GaLaCaSi in Amm2
functional: GGA-PBEsol
average DOS within approximately ±0.4 eV of the Fermi level: 0.558 states/eV per atom

AlPtO4 in I41md, F(O) (next to 2 Al and 1 Pt), site fraction 1/16
functional: HSE06
substitution energy: -2.5 eV

AgLaSeTe in R-3m
functional: r²SCAN
hole conductivity effective mass (directional harmonic mean): 0.767 m_0

Fe2SrNAs in Cmcm, P(As), site fraction 1/6
functional: HSE06
remark: doubtful: it includes the strain energy of another functional's geometry
substitution energy: -18.7 eV

Sc2NiPtSe7 in Imma
functional: r²SCAN
formation energy: -0.9 eV atom⁻¹

Au2AgNa3C6 in C2/m
functional: PET-OMat-S (machine-learned potential)
cell volume per atom: 19 Å^3/atom

CrCdF6 in R-3
functional: r²SCAN
unit-cell parameter a: 5.120 Å
unit-cell edge length c: 14.08 Å
experiment: a = 5.14, c = 14.075 Å

MoW2Ta(010) surface in Immm, thickness t = 4.5 Å
functional: r2SCAN+SOC
vacuum work function: 4.6 eV

InCdAsS(11-20) surface in R3m, thickness t = 8.5 Å
functional: HSE06
surface energy per unit area: 0.4 J m⁻²

GaSc3O(10-10) surface in P63/mmc, thickness t = 5.3 Å
functional: GGA-PBEsol
surface energy per unit area: 1.4 J m⁻²

tetragonal silver indium disulfide, Ir(In), site fraction 1/8
functional: r²SCAN
unit-cell parameter a: 5.913 Å
unit-cell edge length c: 11.02 Å
mean dopant–neighbour distance over the 4 closest atoms: 2.278 Å
volume change per atom: -2.194 %

Nb, (111) film, about 11 Å thick, with W for the outermost Nb
functional: rev-vdW-DF2
average DOS within approximately ±0.2 eV of the Fermi level: 1.261 states/eV per atom

Tl2PtCl5Br in I4mm, (100) surface, 6.9 Å film
functional: GGA-PBEsol
surface energy per unit area: 0.1 J m⁻²

RbNiBr3 in P63/mmc, (10-10) surface, 18.8 Å film
functional: PBEsol+DMFT
remark: not the ground state
maximum dynamically screened moment of a d shell in the paramagnetic state: 1.880 μB
largest instantaneous d-shell magnetic moment: 1.913 μB

KBiO3 in Pn-3, neutral O vacancy (2-fold site), 60-atom cell, from the pure elements
functional: GGA-PBEsol
defect formation energy: 1.7 eV

Ga2CaSiN4 in I-42m, neutral N(i), supercell of 32 atoms
functional: GGA-PBEsol
total magnetic moment per cell: 1 μB
maximum spin magnetic moment on a single atom: 0.286 μB